Computed values

- trigonal MoWSe$_3$Te (P3m1), Fe at the W position, 1 in 4: rev-vdW-DF2 lattice constant a 3.364 Å, lattice constant c 13.22 Å, mean distance from the doped site to its 6 nearest neighbours 2.556 Å, change in volume per atom -0.353 %
- TiSi (Cmmm): PBEsol lattice constant a 3.621 Å, lattice constant b 4.112 Å, lattice constant c 3.791 Å, density 4.469 g/cm³, mean distance to the nearest neighbour 2.621 Å, shortest distance between two atoms 2.621 Å; vs measured: TiSi (Pnma): density 4.32 g/cm³ (X-ray)
- beta-Sn-type InSb, Hg at the In position, under -1% of biaxial strain in the (001) plane, 25% Hg: PBEsol lattice constant a 5.750 Å, lattice constant c 3.161 Å, mean distance from the doped site to its 6 nearest neighbours 3.023 Å, change in volume per atom -0.973 %
- sphalerite ZnSe, Ga at the Zn position, 1 in 16: PBEsol lattice constant a 5.669 Å, mean distance from the doped site to its 4 nearest neighbours 2.555 Å, change in volume per atom 1.574 %
- rhombohedral HgCdS$_2$ (R3m): PBE lattice constant a 4.217 Å, lattice constant c 20.62 Å, density 5.916 g/cm³, mean distance to the nearest neighbour 2.574 Å, shortest distance between two atoms 2.567 Å
- trigonal GaCaGeH (P3m1), Sn at the Ga position, 1 in 9: PBE lattice constant a 4.202 Å, lattice constant c 4.828 Å, mean distance from the doped site to its nearest neighbour 1.970 Å, change in volume per atom 2.075 %
- B27-TiB: r²SCAN lattice constant a 6.102 Å, lattice constant b 3.048 Å, lattice constant c 4.558 Å; vs measured: a = 6.14, c = 4.57 Å (polycrystal, Debye-Scherrer X-ray powder diffraction, on the paper's own axes)
- Ga3P2As (P3m1), Sn substituting for Ga (next to 4 P), 1 in 12: PBEsol lattice constant a 3.945 Å, lattice constant c 9.574 Å, mean distance from the doped site to its 4 nearest neighbours 2.531 Å, change in volume per atom 2.848 %
- monoclinic PtSnHf$_2$S$_8$ (P2/m): PBE+D3(BJ) lattice constant a 6.233 Å, lattice constant b 3.605 Å, lattice constant c 11.21 Å, β of the conventional cell 90.15 °
- hexagonal Mo$_3$WN$_4$ (P$\bar{6}$m2), S at the N position (next to 3 Mo and 3 W), 6.25% S: PBEsol lattice constant a 2.863 Å, lattice constant c 11.45 Å, mean distance from the doped site to its 6 nearest neighbours 2.301 Å, change in volume per atom 2.772 %
- trigonal MoWSeTe$_3$ (P3m1): rev-vdW-DF2 lattice constant a 3.474 Å, lattice constant c 13.84 Å
- cubic Ga$_4$SbAs$_3$ (P$\bar{4}$3m), S at the As position, 8.33% S: PBEsol lattice constant a 5.807 Å, mean distance from the doped site to its 4 nearest neighbours 2.499 Å, change in volume per atom 0.391 %
- cubic SrTiO3 (Pm-3m), Hf substituting for Ti, 1 in 7: r²SCAN lattice constant a 3.942 Å, mean distance from the doped site to its 6 nearest neighbours 2.037 Å, change in volume per atom 2.186 %
- trigonal MgPb$_2$SeTe$_2$ (P3m1), Tl at the Pb position (next to 6 Te), 1 in 8: PBEsol lattice constant a 4.308 Å, lattice constant c 10.80 Å, mean distance from the doped site to its 6 nearest neighbours 3.207 Å, change in volume per atom -0.515 %
- cubic TmMg$_3$ (Pm$\bar{3}$m): PBEsol lattice constant a 4.669 Å, density 3.946 g/cm³, mean distance to the nearest neighbour 3.302 Å, shortest distance between two atoms 3.302 Å
- triclinic BiSb$_3$Te$_6$ (P1): r2SCAN+D3(BJ) lattice constant a 4.305 Å, lattice constant b 7.463 Å, lattice constant c 10.72 Å
- NiAs-type MgS (P6$_3$/mmc), Li at the Mg position, 1 in 18: PBEsol lattice constant a 3.611 Å, lattice constant c 6.151 Å, mean distance from the doped site to its 6 nearest neighbours 2.603 Å, change in volume per atom -0.470 %
- trigonal Al$_2$InN$_3$ (P3m1): r²SCAN lattice constant a 3.238 Å, lattice constant c 15.93 Å
- monoclinic SnBaO$_2$ (P2$_1$/c): PBEsol lattice constant a 5.217 Å, lattice constant b 10.93 Å, lattice constant c 5.457 Å, density 6.158 g/cm³, mean distance to the nearest neighbour 2.234 Å, β of the conventional cell 92.65 °
- orthorhombic BaNa$_2$Si$_4$ (Ima2): PBE lattice constant a 9.557 Å, lattice constant b 18.11 Å, lattice constant c 8.572 Å; vs measured: a = 9.524, b = 17.98, c = 8.57 Å (296 K, diffraction, on the paper's own axes)
- monoclinic SiGeO$_4$ (P2$_1$): PBEsol lattice constant a 4.975 Å, lattice constant b 8.446 Å, lattice constant c 5.095 Å, density 2.927 g/cm³, mean distance to the nearest neighbour 1.640 Å, β of the conventional cell 119.2 °
- orthorhombic PtZrSi (Pnma): PBE lattice constant a 6.650 Å, lattice constant b 3.923 Å, lattice constant c 7.614 Å, density 10.51 g/cm³, mean distance to the nearest neighbour 2.588 Å, shortest distance between two atoms 2.496 Å; vs measured: a = 6.597, b = 3.902, c = 7.54 Å (295 K, diffraction, on the paper's own axes)
- rock-salt AgCl (Fm$\bar{3}$m): PBE lattice constant a 5.605 Å, density 5.405 g/cm³, mean distance to the nearest neighbour 2.803 Å, mean distance from Cl to its 6 nearest neighbours 2.803 Å; vs measured: a = 5.549 Å (chlorargyrite), density 5.57 g/cm³ (rock salt, 300 K, X-ray)
- Pb2Sn4Se3Te3 (P2/m), Au substituting for Sn (site 2 of 2), 1 in 8: r²SCAN (remark: doubtful: the cells may differ in a second way, such as a distortion that only some of them made, so their differences needn't come from the stated change) lattice constant a 7.602 Å, lattice constant b 4.377 Å, lattice constant c 10.94 Å, mean distance from the doped site to its 6 nearest neighbours 3.048 Å, change in volume per atom -0.637 %
- hexagonal WTaS$_4$ (P$\bar{6}$m2): rev-vdW-DF2 lattice constant a 3.245 Å, lattice constant c 12.27 Å
- Y2RhZn (P4/mmm): PBE lattice constant a 3.507 Å, lattice constant c 6.994 Å
- tetragonal Al$_2$InP$_3$ (I$\bar{4}$m2): PBEsol lattice constant a 3.964 Å, lattice constant c 16.79 Å, density 3.294 g/cm³, mean distance to the nearest neighbour 2.402 Å, shortest distance between two atoms 2.377 Å
- Sn3Si5 (P3m1), P substituting for Si (site 4 of 5), 1 in 20: PBEsol lattice constant a 4.077 Å, lattice constant c 13.70 Å, mean distance from the doped site to its 4 nearest neighbours 2.506 Å, change in volume per atom -0.430 %
- rhombohedral Ge$_3$Si$_3$N$_8$ (R3), In at the Si position, 1 in 6: PBEsol lattice constant a 9.553 Å, lattice constant c 5.832 Å, mean distance from the doped site to its 4 nearest neighbours 2.090 Å, change in volume per atom 4.420 %
- rhombohedral HfFe$_2$BaO$_6$ (R3): PBE lattice constant a 5.495 Å, lattice constant c 14.56 Å
- orthorhombic TiGeSi (F222), Al at the Si position, 1 in 12: r²SCAN lattice constant a 4.905 Å, lattice constant b 8.438 Å, lattice constant c 8.683 Å, mean distance from the doped site to its 10 nearest neighbours 2.749 Å, change in volume per atom 0.612 %
- CdGeP$_2$ chalcopyrite, Au at the Cd position, 1 in 8: r²SCAN lattice constant a 5.761 Å, lattice constant c 10.71 Å, mean distance from the doped site to its 4 nearest neighbours 2.448 Å, change in volume per atom -1.061 %